Q: What does DFT-r2SCAN give for Hf1 Mn3 Nb1 Zn1 (P6₃mc)?
A: The heat of formation is -0.13 eV/atom.

Task: estimate the DFT-HSE06 result for O6 Si2 V1 (C2/c).
Answer: calculated band gap 2.97 eV

Task: estimate the r²SCAN+rVV10 result for Ag3 Sb1 (I4/mmm).
Answer: cell volume per atom 19.1 Å³ per atom
Experimentally, Ag3 Sb1 (Pmm2) has a volume of 18.69 Å³/atom (diffraction).

Task: estimate the r²SCAN+rVV10 result for Au1 S3 Sb1 (P1̄).
Answer: heat of formation -0.08 eV/atom

Q: What does DFT-r2SCAN give for Ca1 Co1 Cu1 Ti1 V1 (Cmcm)?
A: The heat of formation is 0.01 eV/atom.

Q: What does DFT-r2SCAN give for B2 Ni5 Ti3 (P4/mbm)?
A: The heat of formation is -0.46 eV/atom.

Q: What does r²SCAN+rVV10 give for F9 K7 Mg3 O12 Os2 Ta2 (P4/nmm)?
A: The decomposition energy ΔE_d (compound minus competing phases) is 14 meV per atom.

Q: What does DFT-HSE06 give for K2MnCl6 (Fm-3m)?
A: The maximum atomic magnetic moment μ_max is 3.13 μB, the net magnetization is 0.00 T and the E(lowest non-FM order) − E(FM) is -3.1 meV per magnetic atom.

Q: What does DFT-r2SCAN give for BaSrRuNbO6 (Fddd)?
A: The calculated band gap is 0.00 eV.

Q: What does DFT-r2SCAN give for Mn4 Ni7 Zn1 (P4/mmm)?
A: The magnetization M is 0.49 μB/atom.

Q: What does r²SCAN+D4 give for Au1 Ge1 Sb1 (P2₁3)?
A: The cell volume per atom is 22.0 Å³ per atom.

Task: estimate the DFT-r2SCAN result for As2 Ga3 Ge1 Ni6 (Pmn2₁).
Answer: D_calc 8.15 g/cm³, atomization energy per atom 4.16 eV/atom and DOS at the Fermi level 0.296 per eV per atom

Q: What does DFT-r2SCAN give for Li7 O2 (I4/mmm)?
A: The cell volume per atom is 14.7 Å³ per atom.

Task: estimate the DFT-r2SCAN result for Fe3 Pt1 (P4/mbm).
Answer: shear modulus 33 GPa and Young's modulus 94 GPa

Task: estimate the DFT-r2SCAN result for Co1 Mn1 Si1(202̄1) surface (P6̄2m).
Answer: specific surface energy 1.92 J m-2

Task: estimate the DFT-r2SCAN result for Ba1 Cu1 Ga1 P2 (I4̄m2).
Answer: magnetization M 0.00 μB/atom

Q: What does DFT-r2SCAN give for GaSiO2(BO3) (P1)?
A: The heat of formation is -2.52 eV/atom.

Task: estimate the DFT-HSE06 result for berlinite (AlPO4) (P3121).
Answer: calculated smallest direct band-gap energy E_g,dir 7.80 eV

Q: What does the RPA on the bulk modulus (on r²SCAN's orbitals) give for Cu1 Mg1 (Pm3̄m)?
A: The bulk modulus in the random-phase approximation is 72 GPa.

Task: estimate the DFT-r2SCAN result for Fe4 Ni2 Pt1 (P4/mmm).
Answer: cell volume per atom 12.1 Å³ per atom

Q: What does DFT-r2SCAN give for Ba1 C2 (Cmce)?
A: The cell volume per atom is 23.1 Å³ per atom.

Q: What does DFT-r2SCAN give for Co2PdZn2 (P4/nmm) (remark: the magnetic order is undecided)?
A: The maximum atomic magnetic moment μ_max is 2.10 μB, the net magnetization is 0.67 T, the spin polarization ratio at the Fermi energy (absolute value) is 47 % and the E(lowest non-FM order) − E(FM) is 2 meV per magnetic atom.

Q: What does r²SCAN+U+rVV10 give for CrSn2O6 (P42/mnm)?
A: The calculated band gap is 0.66 eV.

Task: estimate the r²SCAN+rVV10 result for Bi1 F5 Sn1 (Pbca).
Answer: magnetization M 0.00 μB/atom

Task: estimate the DFT-r2SCAN result for CsCl-type TiRe(221) surface.
Answer: specific surface energy 3.14 J m-2

Task: estimate the r²SCAN+U result for Ba1 F7 La1 Mn1 (P2₁).
Answer: D_calc 5.23 g/cm³ and decomposition energy ΔE_d (compound minus competing phases) 49 meV per atom

Task: estimate the r²SCAN+rVV10 result for Co3 Ni1 S4 (Cm).
Answer: magnetization M 0.00 μB/atom

Task: estimate the r²SCAN+U result for Cr1 Cu1 Li1 Mg1 O4 (Cm).
Answer: shear modulus 86 GPa and Young's modulus 218 GPa

Q: What does DFT-r2SCAN give for La1 O2 Zn1 (Pmm2)?
A: The cell volume per atom is 15.0 Å³ per atom.

Task: estimate the DFT-r2SCAN result for Sc2Mn5 (Cm).
Answer: D_calc 5.15 g/cm³, decomposition energy ΔE_d (compound minus competing phases) 112 meV per atom, atomization energy per atom 3.47 eV/atom and DOS at the Fermi level 0.78 per eV per atom

Task: estimate the r²SCAN+rVV10 result for Cr2 Sn1 Te5 (P6₃/mmc).
Answer: heat of formation -0.21 eV/atom

Q: What does r²SCAN+rVV10 give for La2 N2 S2 Si1 (P1̄)?
A: The calculated band gap is 0.33 eV.